Simulation summary

With DFT-r2SCAN, we obtain for LaPdGe [P63/mmc] a density of states within about 0.2 eV of the Fermi level of 0.912 states/eV per atom, a Drude plasma energy (mean over directions) of 4.329 eV, a Drude plasma energy (in the basal plane) of 5.055 eV, a Drude plasma energy (along c) of 2.263 eV, a resistivity times mean free path, ρλ (mean over directions) of 12.55 10⁻¹⁶ Ω m² and a resistivity times mean free path, ρλ (in the basal plane) of 10.10 10⁻¹⁶ Ω m².
Calculations on As₂Zn [Pna2₁] with DFT (LDA) yield a formation energy of -0.10 eV/atom. In experiments on As2Zn (P21/c), the formation enthalpy is -73.61 kJ/mol, or -0.2543 eV/atom (emf of a molten-salt cell).
Calculations on GeO₆Sc₂Sn [R3] with MGGAC yield a theoretical band gap of 2.60 eV.
Calculations on BaPdSiSr [R3m] with r2SCAN+SOC (remark: doubtful) yield a mean Fermi velocity of 2.950 10⁵ m/s.
With BEEF-vdW, we obtain for C₂N₂NiSSe [Cm] (remark: doubtful) a hole mass (harmonic mean over directions) of 0.875 m_e.
Calculations on AlW [P4/nmm] with DFT-r2SCAN yield a lattice constant a of 3.246 Å, a lattice constant c of 5.827 Å, a density of 11.41 g/cm³ and a mean distance to the nearest neighbour of 2.692 Å.
With r2SCAN+rVV10, we obtain for CoGaNi₂ [P4/mmm] (-1% [001] uniaxial strain) a theoretical band gap of 0.00 eV.
With DFT-r2SCAN, we obtain for 4H-Cu [P63/mmc] a volume of 11.5 Å³/atom. As measured, Cu (Fm-3m) has a volume of 11.81 Å³/atom (diffraction).
With DFT (LDA), we obtain for CaGa₂O₇Sb₂ [R32] a volume of 15.1 Å³/atom.
With optB88-vdW, we obtain for In₂Pd [I4/mcm] (remark: doubtful) a density of states within about 0.2 eV of the Fermi level of 0.383 states/eV per atom.
With r2SCAN+D3(BJ), we obtain for Hf₃Se₄Te₂ [C2/m] (-4.5% isotropic strain within the (100) plane) a lowest optical phonon at the zone centre (negative if imaginary) of 45.04 cm⁻¹.
Calculations on As₃Ga₃InP [Amm2] with DFT (LDA) (remark: doubtful: it includes the strain energy of another functional's geometry) yield a formation energy of -0.28 eV/atom.